DFT results

Compound & Symmetry & System & Method & Result & expt. \\
\hline
VSiC2 & P63mc & - & PET-MAD-S 1.6 (machine-learned potential) & minimum optical phonon frequency ω$_{min}$ at the Γ point (imaginary modes negative) 125.2 cm⁻¹ & - \\
Mo & Im-3m & at 12 GPa & DFT-PBEsol & average volume per atom 14.8 Å³ per atom & Mo (Im-3m) at ambient pressure: volume 15.59 Å³/atom (diffraction) \\